Calculated properties

BaMgAl3 (space group I-4m2)
functional: optB88-vdW
volume: 25.5 Å³/atom

ordered BeBr1.5I0.5 (space group P1)
functional: DFT-LDA
volume: 26.6 Å³/atom

TaV2Ir3Rh3Zn3 (space group Imm2)
functional: MACE-MPA-0 (machine-learned potential)
bulk modulus: 233 GPa

Y2PdAg (space group Fm-3m)
functional: HSE06 hybrid DFT
density of states within about 0.2 eV of the Fermi level: 0.598 states/eV per atom
mean Fermi velocity: 6.520 10⁵ m/s

MgAg3B (space group P6_3/mmc)
functional: DFT (PBEsol)
density of states within about 0.2 eV of the Fermi level: 0.165 states/eV per atom
shear modulus (Hill average): 45.82 GPa
Young's modulus (Hill average): 120.7 GPa
elastic constant C11: 164.2 GPa
elastic constant C12: 78.51 GPa
elastic constant C13: 90.04 GPa

NaAgCdSnS4 (space group I-4)
functional: HSE06 hybrid DFT
calculated smallest direct gap: 2.021 eV

Ti2MnFePt4 (space group Cmmm)
functional: PET-OMat-S (machine-learned potential)
bulk modulus: 114 GPa

SrCaPtZn (space group F-43m)
functional: BLYP
density of states within about 0.2 eV of the Fermi level: 0.717 states/eV per atom
mean Fermi velocity: 6.130 10⁵ m/s

MgSiAs2 (magnesium silicon arsenide) (space group Pna2_1)
functional: DFT (PBEsol)
volume: 23.4 Å³/atom

Ru2RhAl3 (space group P4/mmm)
functional: MS-PBEl
formation energy: -0.89 eV/atom

Ga2SeS (space group P2/m)
functional: evGW@r2SCAN
calculated band gap: 2.73 eV

NaPbSeI (space group R3m)
functional: AM05
calculated smallest direct gap: 2.118 eV

Sr2CaSe3 (space group P-3m1)
functional: r2SCAN meta-GGA
elastic constant C13: 30.50 GPa
elastic constant C33: 80.64 GPa
elastic constant C44: 38.41 GPa
Poisson's ratio (Hill average): 0.226
longitudinal speed of sound in a polycrystal: 4.567 km/s
transverse speed of sound in a polycrystal: 2.716 km/s

Sr2GeSiN4 (space group I-4)
functional: DFT (PBEsol)
elastic constant C13: 93.81 GPa
elastic constant C33: 125.4 GPa
elastic constant C44: 83.80 GPa
Poisson's ratio (Hill average): 0.278
longitudinal speed of sound in a polycrystal: 6.497 km/s
transverse speed of sound in a polycrystal: 3.601 km/s

TaPtPd4 (space group P2/m)
functional: DFT (PBEsol)
volume: 15.0 Å³/atom

PtZnAg2 (space group P-6m2), in the unit cell of PtAuAg2
functional: DFT-LDA
remark: doubtful
mean Fermi velocity: 8.524 10⁵ m/s

Na2LiLu3S6 (space group C2/m)
functional: HSE06 hybrid DFT
remark: doubtful: it includes the strain energy of another functional's geometry
energy of mixing from LiLuS2 and NaLuS2 in the R-3m structure: 9.235 meV/atom

ScPt2Zn (space group I4/mmm)
functional: DFT (PBEsol)
lowest optical phonon at the zone centre (negative if imaginary): 102.8 cm⁻¹
resistivity from phonons at 300 K (in the basal plane): 18.49 μΩ cm
resistivity from phonons at 300 K (along c): 3.248 μΩ cm
electron-phonon coupling constant λ: 0.178
electrons' mean free path at 300 K: 18.49 nm

NbNiCo4 (space group F-43m)
functional: r2SCAN meta-GGA
volume: 12.0 Å³/atom

BaGa2Al4 (space group Cmmm)
functional: r2SCAN meta-GGA
calculated band gap: 0.00 eV

α-gallium oxide (space group R-3c)
functional: PBEsol+D3(BJ)
remark: doubtful: it includes the strain energy of another functional's geometry
formation energy: -1.98 eV/atom
measured: Ga2O3 (monoclinic, C2/m): formation enthalpy = -1089.1 kJ/mol (298 K)

Ag2InSnSb2 (space group Cm)
functional: r2SCAN meta-GGA
remark: doubtful
energy of mixing from AgInSb and AgSnSb in the Ima2 structure: -3.119 meV/atom

Mg2SnSiN4 (space group I-42m), at a pressure of 15 GPa
functional: r2SCAN meta-GGA
lowest optical phonon at the zone centre (negative if imaginary): 208.4 cm⁻¹
mean lattice thermal conductivity at 300 K: 62.72 W/(m K)
lattice thermal conductivity across the c axis at 300 K: 67.82 W/(m K)
lattice thermal conductivity along the c axis at 300 K: 52.52 W/(m K)
mean lattice thermal conductivity at 300 K with a single isotope of each element: 71.08 W/(m K)

HfZrS3Se (space group Pm)
functional: PET-OMat-S+D3(BJ) (machine-learned potential)
formation energy: -1.60 eV/atom

MnF2Cl2 (space group P2/c), at 4.5 GPa
functional: r2SCAN meta-GGA
remark: doubtful: differences from other cells or methods may come from unequal k-meshes, smearings or other settings
largest spin moment on one atom: 2.569 μB

beta-titanium tribromide (space group P6_3/mcm), at a pressure of 1 GPa
functional: MS-PBEl
remark: doubtful: the k-mesh, or the interpolation on it, may be too coarse
magnetic moment: 0.04 μB/atom

CoAsO4 (space group C2/m), at a pressure of 2 GPa
functional: MACE-MPA-0+D3(BJ) (machine-learned potential)
remark: without LO-TO splitting
highest zone-center phonon: 615 cm-1

Ti2Zr4N3 (space group Cm)
functional: PET-OMAD-S (machine-learned potential)
lowest optical phonon at the zone centre (negative if imaginary): 141.1 cm⁻¹

CsKRb2Mg4Sb4 (space group I4mm)
functional: DFT (PBEsol)
bulk modulus: 21 GPa

V2B (space group I4/mcm)
functional: HSE06 hybrid DFT
density of states within about 0.4 eV of the Fermi level: 0.411 states/eV per atom
highest zone-centre vibration of the computed cell: 646.8 cm⁻¹

Ti3Te5Se (space group P31m)
functional: DFT-LDA
remark: doubtful: it includes the strain energy of another functional's geometry
energy of mixing from TiTe2 and TiSe2 in the P-3m1 structure: 4.281 meV/atom

1T-TaTe2 (space group P-3m1)
functional: HSE06+D3(BJ)
calculated band gap: 0.00 eV
measured: TaTe2 (C2/m): band gap = 0 eV (metallic, no gap)